DFT results

Q: What does PET-OMat-S (machine-learned potential) give for Fe4ZrBaP4 (#12) ((100) plane strained biaxially by +1.6%)?
A: The cell volume per atom is 15 Å³/atom.

Task: estimate the MACE-MPA-0 (machine-learned potential) result for Ti4HfN5 (#87) (uniaxial strain ε = +3% along [001]).
Answer: cell volume per atom 10 Å³/atom

Q: What does WC give for In3Sc4N7 (#166) (ordering with R-3m symmetry, 43% of pairs unlike)?
A: The cell volume per atom is 12 Å³/atom.

Task: estimate the DFT (PBEsol) result for NdZn2Si2 (I4/mmm) (at 8 GPa).
Answer: cell volume per atom 16 Å³/atom

Task: estimate the DFT-LDA result for Ga6O (#166).
Answer: cell volume per atom 20 Å³/atom

Q: What does r2SCAN+SOC give for HfSi2O6 (C222) (at 2 GPa)?
A: The cell volume per atom is 17 Å³/atom.

Q: What does DFT (PBE) give for Mn3RuO8 (#6) (uniaxial strain ε = -0.8% along [100]) (remark: not the ground state; doubtful)?
A: The cell volume per atom is 11 Å³/atom.

When Ta (Im-3m) is measured, the volume is 18.06 Å³/atom (diffraction).
Task: estimate the DFT (PBE) result for α-Ta.
Answer: cell volume per atom 18 Å³/atom

Q: What does DFT (PBE) give for Sn8NiY4 (#25)?
A: The cell volume per atom is 25 Å³/atom.

Q: What does r2SCAN meta-GGA give for InBSb2 (#160)?
A: The cell volume per atom is 26 Å³/atom.

Q: What does PET-OMAD-S (machine-learned potential) give for Ti2SrBaO6 (#38)?
A: The cell volume per atom is 12 Å³/atom.

In experiments on unstrained LuH2 (Fm-3m), the volume is 10.62 Å³/atom (diffraction).
Q: What does DFT (PBEsol) give for cubic LuH2 ((111) plane strained biaxially by +1%)?
A: The cell volume per atom is 10 Å³/atom.

Task: estimate the optB88-vdW result for GaIn2AsSb2 (#156) (uniaxial strain ε = -1% along [1-100]).
Answer: cell volume per atom 32 Å³/atom

Task: estimate the DFT (PBEsol) result for V3TiO8 (#8) ((001) plane strained biaxially by -2.4%).
Answer: cell volume per atom 11 Å³/atom

Task: estimate the PBEsol+U result for sulvanite-type Cu3VTe4 (P-43m).
Answer: cell volume per atom 25 Å³/atom

Task: estimate the DFT (PBEsol) result for SiGe5P8 (Pm).
Answer: cell volume per atom 22 Å³/atom

Task: estimate the DFT (PBE) result for Mg5CuO6 (C2/m).
Answer: cell volume per atom 10 Å³/atom

Task: estimate the DFT (PBE) result for AlGaTi2 (#47) ((001) plane strained biaxially by +2%).
Answer: cell volume per atom 16 Å³/atom

Experimentally, unstrained CuInSe2 (I-42d) has a volume of 24.30 Å³/atom (293 K, diffraction).
Task: estimate the DFT (PBEsol) result for CuInSe2 (P-4m2) (-1% biaxial strain in the (001) plane).
Answer: cell volume per atom 24 Å³/atom

Task: estimate the PET-OMAD-S (machine-learned potential) result for GaInAsBi (R3m).
Answer: cell volume per atom 30 Å³/atom

Task: estimate the DFT-LDA result for GaInPAs (#160) ((0001) plane strained biaxially by -2.4%).
Answer: cell volume per atom 23 Å³/atom

In the lab, unstrained Se (P3221) shows a volume of 27.10 Å³/atom (diffraction).
Task: estimate the SevenNet-0+D3(BJ) (machine-learned potential) result for trigonal Se (#154) ((11-20) plane strained biaxially by +2%).
Answer: cell volume per atom 27 Å³/atom

Q: What does DFT (PBE) give for Al2CuCo (#160) ((10-10) plane strained biaxially by +3%)?
A: The cell volume per atom is 14 Å³/atom.

Q: What does DFT (PBEsol) give for Ga5AlSb6 (P3m1)?
A: The cell volume per atom is 29 Å³/atom.